First-principles data

| crystal | space group | system | experiment | functional | remark | result |
|---|---|---|---|---|---|---|
| VPd2 | Immm | - | - | LDA | - | density of states N(E) averaged over approximately E<sub>F</sub> ± 0.2 eV 0.847 states/eV per atom; average v<sub>F</sub> 3.941 10⁵ m/s |
| C<sub>6</sub>H<sub>2</sub>B<sub>2</sub>Cl<sub>2</sub>O<sub>4</sub> | P-1 | - | volume 13.04 Å³/atom (100 K, diffraction) | LDA | - | cell volume per atom 11.8 Å^3/atom |
| C29H23OP | Cc | at 1 GPa | C29H23OP (Cc) at ambient pressure: volume 10.57 Å³/atom (273 K, diffraction) | r2SCAN+D3(BJ) | doubtful: the cell isn't fully relaxed | cell volume per atom 9.2 Å^3/atom |
| dinickel nitride | P4<sub>2</sub>/mnm | - | - | OFR2 | - | density of states N(E) averaged over approximately E<sub>F</sub> ± 0.2 eV 1.079 states/eV per atom |
| K2PdS2 | Cmc21 | - | - | PBEsol | - | D<sub>calc</sub> 3.396 g cm⁻³; mean NN distance 2.675 angstrom; a-axis lattice constant 3.612 angstrom; b lattice parameter 11.47 angstrom; cell parameter along the c axis 11.74 angstrom; average distance from the K site to the atoms in its nearest-neighbour shell 3.273 angstrom |
| NbTi<sub>6</sub>Mo | P4/mmm | - | - | PBEsol | - | density of states N(E) averaged over approximately E<sub>F</sub> ± 0.2 eV 1.990 states/eV per atom |
| Cu<sub>6</sub>SnWS<sub>8</sub> | F-43m | - | - | PBEsol | - | formation enthalpy -0.42 eV/atom |
| Ba2TlSbO6 | Fm-3m | -4.5% biaxial strain in the (001) plane | - | r²SCAN | - | energy difference ΔE with respect to the unstrained lattice 57.94 meV per atom; average in-plane stress (σ<sub>xx</sub> + σ<sub>yy</sub>)/2 (tensile > 0) -15.28 GPa |
| antiperovskite Li<sub>3</sub>SeH | - | - | - | SG4 | - | cell volume per atom 11.8 Å^3/atom |
| Pd<sub>6</sub>Ni | C2/m | - | - | HSE06 | - | density of states N(E) averaged over approximately E<sub>F</sub> ± 0.2 eV 0.512 states/eV per atom; spin polarization P close to the Fermi level -51.80 %; max. atomic spin moment m<sub>s</sub> 1.563 Bohr magnetons |
| InB<sub>3</sub>N<sub>4</sub> | Imm2 | - | - | r²SCAN | doubtful: the gap is so narrow that the bands may be inverted | effective mass of electrons 0.64 m₀ |
| Sn<sub>2</sub>GeTe<sub>3</sub> | C2/c | - | - | HSE06 | - | calculated E<sub>g</sub>^dir 0.281 eV |